formula  symmetry  case  method  remark  result  observed
Ga2AlAs3  I-4m2  -  DFT (PBEsol)  -  volume 22.8 Å³ per atom  -
Mg1 O2 Zn1  #166  (0001)-plane biaxial strain: -1%  HSE06@PBE  -  calculated smallest direct gap 5.231 eV  Mg1 O2 Zn1 (alloy, P63mc): band gap = 4.5 eV (film)
Sr2TiNbO6  P4/mmm  +3% biaxial strain in the (001) plane  r2SCAN meta-GGA  -  lattice constant a 5.784 Å; lattice constant c 3.926 Å; density 5.209 g/cm³; mean distance to the nearest neighbour 2.169 Å; shortest distance from O to its first shell of neighbours 1.963 Å; longest distance from O to its first shell of neighbours 2.049 Å  -
Bi3 Ge1 In1 Se7  #156  -  r²SCAN+rVV10  -  volume 27.1 Å³ per atom  -
Mg2LaTe3F  P-6m2  +2.4% biaxial strain in the (0001) plane  DFT (PBE)  -  volume 27.3 Å³ per atom  -
cubic diamond (carbon)  -  (110)-plane biaxial strain: +3%  HSE06 hybrid DFT  -  calculated smallest direct gap 6.232 eV  unstrained C (diamond, Fd-3m): smallest direct gap = 7.4 eV (300 K)
Li1 Nb1 S3  #161  -  PBEsol+SOC  doubtful: it includes the strain energy of another functional's geometry  formation energy -0.92 eV per atom  -
Al3 Ga2 N6 Y1  #156  (11-20)-plane biaxial strain: +2%  PET-OMAD-S (machine-learned potential)  -  volume 12.2 Å³ per atom  -
C6 Ge1 Si5  #156  -  HSE06@PBE  -  calculated smallest direct gap 3.486 eV  -
fluorite-type platinum dialuminide  #225  same cell size and shape as PtGa2  PET-OMat-S (machine-learned potential)  -  longitudinal speed of sound in a polycrystal 4.309 km/s; transverse speed of sound in a polycrystal 1.816 km/s; elastic Debye temperature 232.5 K  -
fluorite cadmium fluoride  -  -3% axial strain in the [110] direction  PBEsol+SOC  -  mean electron effective mass 0.37 electron masses  unstrained CdF2 (Fm-3m): electron mass = 0.4 m_e
CuAu-ordered Ga2AsSb  #115  -  PET-OMAD-S+D3(BJ) (machine-learned potential)  -  bulk modulus 62 GPa  -
hcp La  P63/mmc  -0.8% biaxial strain in the (0001) plane  r2SCAN meta-GGA  -  strain normal to the (0001) plane 0.498 %  -
Hf1 O4 Sn1  #65  (001)-plane biaxial strain: +1.6%  DFT (PBEsol)  without LO-TO splitting  highest zone-center phonon frequency 734 cm⁻¹  -
Hf1 S10 Zr4  #87  -  SevenNet-0 (machine-learned potential)  -  bulk modulus 129 GPa  -
α-cesium tin bromide  -  -  r2SCAN meta-GGA  -  volume 39.5 Å³ per atom  -
C1 Hf1 N1 Nb1  #160  same cell size and shape as TiNbCN  DFT (PBE)  -  density of states within about 0.2 eV of the Fermi level 0.297 states/eV per atom; mean Fermi velocity 7.252 10⁵ m/s; Drude plasma energy (mean over directions) 6.820 eV; Drude plasma energy (in the basal plane) 7.408 eV; Drude plasma energy (along c) 5.456 eV; resistivity times mean free path, ρλ (mean over directions) 8.638 10⁻¹⁶ Ω m²  -
C1 N2 Nb1 Ta2  #6  -  DFT (PBEsol)  -  density of states within about 0.2 eV of the Fermi level 0.219 states/eV per atom  -
Cd1 S3 Zn2  #119  +2% biaxial (001) strain at constant perpendicular cell length  Stillinger-Weber (force field)  -  energy relative to the unstrained cell 9.320 meV/atom; mean in-plane stress, positive in tension 3.360 GPa  -
AlB5As6  P-6m2  -  PBE+D3(BJ)  -  volume 19.1 Å³ per atom  -
PtPd3Si4  Pm  -  r2SCAN meta-GGA  -  density of states within about 0.2 eV of the Fermi level 0.232 states/eV per atom  -
Bi1 Sb1 Te3  -  two-dimensional crystal, +1.5% equibiaxial in-plane strain  PET-OMAD-S (machine-learned potential)  -  energy relative to the unstrained cell 2.532 meV/atom; mean in-plane stress, positive in tension 0.833 N/m  -
Al4 Mg1 N6 Sn1  #8  -  DFT (PBEsol)  -  mean electron effective mass 0.28 electron masses  -
S1 Sb4 Se1 Te4  #12  -  revPBE+D3(BJ)  doubtful: it includes the strain energy of another functional's geometry  formation energy -0.21 eV per atom  -